At the HSE12s+SOC level, CdPb$_4$S$_2$Se$_3$ (space group #166) (lattice parameters set to Pb$_4$MgS$_2$Se$_3$ values) shows a calculated band-gap energy of 0.37 eV. At the HSE06 level, silver dicyanamide (space group #62) shows a calculated band-gap energy of 4.80 eV. According to HSE03, CuInSb (space group #107) (lattice parameters set to AgInSb values) has a calculated band-gap energy of 0.00 eV. According to PBEsol+DMFT, Ti2MoCo (space group Fm-3m) has a calculated band-gap energy of 0.00 eV. According to HSE06, MnCo2Ge (space group Fm-3m) (+2% biaxial strain in the (111) plane) has a calculated band-gap energy of 0.00 eV. In the lab, unstrained MnCo2Ge (L21 Heusler, Fm-3m) shows a band gap of 0 eV (metallic, no gap). According to LDA, CNH$_6$F (space group #160) has a calculated band-gap energy of 5.96 eV. According to r2SCAN+D4, Br$_6$C$_6$ (space group #14) has a calculated band-gap energy of 2.87 eV. At the r2SCAN level, Ti2Co4CuRh (space group P4/mmm) (at 2.5 GPa) (remark: doubtful) shows a calculated band-gap energy of 0.00 eV. According to LDA, CTa$_2$Zn$_2$ (space group #166) (lattice parameters set to Ta$_2$Au$_2$C values) has a calculated band-gap energy of 0.00 eV. According to HSE06, LuTeSe2O (space group P4/nmm) has a calculated band-gap energy of 0.00 eV. According to RS-DDH, CH3N3O2S (space group P-1) (at 1.5 GPa) has a calculated band-gap energy of 7.30 eV. According to HSE06, Co$_3$NiRu$_3$ (space group #107) has a calculated band-gap energy of 0.00 eV. At the LDA level, SNF (space group P-421c) shows a calculated band-gap energy of 3.28 eV. At the r2SCAN level, Cd$_2$PSb$_3$Sn$_2$ (space group #5) (+2.4% (001) biaxial strain) shows a calculated band-gap energy of 0.00 eV. At the PBEsol level, alpha-Cr$_2$Ti (at 16 GPa) shows a calculated band-gap energy of 0.00 eV. According to GAM, W2Mo2CrN5 (space group P3m1) (-1.5% uniaxial strain along [0001]) has a calculated band-gap energy of 0.00 eV. According to PBEsol, Ni5Ag3 (space group Fmmm) (-2.4% uniaxial strain along [100]) has a calculated band-gap energy of 0.00 eV. At the GW (G₀W₀@r2SCAN) level, rock salt yttrium mononitride (-0.8% (110) biaxial strain) shows a calculated band-gap energy of 0.74 eV. Experiment gives unstrained YN (Fm-3m) a band gap of 1.5 eV. At the optB88-vdW level, SSb$_2$Se$_2$ (space group #160) shows a calculated band-gap energy of 0.40 eV. In the lab, SSb2Se2 (alloy, Pnma) shows a band gap of 1.25 eV (nanostructure, optical absorption). According to LDA, Sn3PtS8 (space group P-3m1) has a calculated band-gap energy of 0.69 eV. According to WC, BaMnNiP$_2$ (space group #119) (shear strain of +4.5% between the [001] and [100] directions) has a calculated band-gap energy of 0.00 eV. According to PBEsol, In$_4$IrPt$_3$Sr$_2$ (space group #115) has a calculated band-gap energy of 0.00 eV. According to r2SCAN, AuPtSr$_2$Zn$_{12}$ (space group #139) has a calculated band-gap energy of 0.00 eV. According to M06-SX, β-molybdenum disilicide (+1.6% equibiaxial strain in (10$\bar{1}$0), other strain components zero) has a calculated band-gap energy of 0.77 eV.